DFT results

With optB88-vdW, we obtain for H4 S2 Se1 Te1 Y4 [No. 12] (on the lattice of La4S2TeSeH4) a theoretical energy band gap of 1.8 eV.
Calculations on Ti2Mo3WC3 [P3m1] with DFT-HSE06 yield an enthalpy of formation of -0.4 eV/atom.
Calculations on Be1 Cd1 S4 Zn2 [No. 160] with DFT-r2SCAN yield an average volume per atom of 20 Å3/atom.
With DFT-HSE06, we obtain for Ra2Zn4AsP3 [Amm2] a theoretical min. direct gap of 1.081 eV.
With DFT-r2SCAN, we obtain for RbLiBr2 [Immm] (at 6 GPa) a static k value of 5.
Calculations on Al2 Bi3 Ga2 P1 [No. 160] with HSE12s yield a theoretical energy band gap of 0.0 eV.
Calculations on Ni5 Ta1 [No. 65] (-1.5% biaxial strain in the (001) plane) with DFT-HSE06 yield a theoretical energy band gap of 0.0 eV.
Calculations on Ca1 N2 Si1 [No. 122] with DFT-HSE06 yield a theoretical energy band gap of 5.4 eV. In experiments on Ca1 N2 Si1 (Pbca), the optical gap is 4.5 eV (at an unstated temperature, by diffuse reflectance).
Calculations on Nb4Mo3Ru [Pmmm] with DFT-PBEsol (remark: without LO-TO splitting) yield a highest optical phonon frequency at Γ of 258 cm⁻¹.
Calculations on Cl1 Li1 O1 Rb2 [No. 123] with PET-MAD-S 1.6 (machine-learned potential) yield a minimum optical phonon frequency ω_min at the Γ point (imaginary modes negative) of 44.65 cm⁻¹, an average κ_L at 300 K of 4.617 W/m·K, a lattice contribution to the thermal conductivity normal to the c axis at 300 K of 1.690 W/m·K, a c-axis component of the lattice thermal conductivity tensor at 300 K of 10.47 W/m·K and a mean phonon thermal conductivity κ_ph at 300 K, excluding phonon-isotope scattering of 4.854 W/m·K.
With DFT-HSE06, we obtain for β-W (+0.5% uniaxial strain along [110]) an average volume per atom of 16 Å3/atom. As measured, unstrained W (Pm-3n) has a volume of 16.42 Å³/atom (diffraction).
Calculations on Nb2MoS5Se [Cm] with r2SCAN+D3(BJ) yield an average volume per atom of 19 Å3/atom.